trigonal TaNb6WC4 (space group #156), under 4 GPa | PBEsol | mean atomic volume: 13.4 Å³/atom
Ir4Cu3Al (space group I4/mmm) | OFR2 | mean atomic volume: 12.9 Å³/atom
rhombohedral MoNi3Ag4 (space group #160) | EAM (force field) | mean atomic volume: 15.3 Å³/atom
tetragonal yttrium platinum borocarbide (YPt2B2C) (space group #139), uniaxial strain ∥ [001]: -2% | r²SCAN+SOC | mean atomic volume: 12.7 Å³/atom
cubic Rh7Co (space group #225) | r2SCAN (remark: not the ground state; doubtful) | mean atomic volume: 13.5 Å³/atom
MnCo2Ge (space group Fm-3m), +0.8% biaxial strain in the (001) plane | r2SCAN | mean atomic volume: 11.6 Å³/atom
hexagonal nitrogen (N) (space group #194), -2% isotropic strain within the (0001) plane | PET-OMat-S+D3(BJ) (machine-learned potential) | mean atomic volume: 21.3 Å³/atom
tetragonal Sc2AsSb (space group #123) | SevenNet-l3i5 (machine-learned potential) | mean atomic volume: 23.1 Å³/atom
inverse trirutile WV2O6, uniaxial strain ∥ [100]: -0.75% | r2SCAN | mean atomic volume: 10.5 Å³/atom; vs experimental value: unstrained WV2O6 (P42/mnm): volume = 10.54 Å³/atom (diffraction)
orthorhombic InGa2Sb3 (space group #44) | r2SCAN | mean atomic volume: 30.9 Å³/atom
RaSr2Cd6As6 (space group P-31m) | PBEsol | mean atomic volume: 26.1 Å³/atom
HfMnPd6 (space group P4/mmm) | LDA | mean atomic volume: 14.5 Å³/atom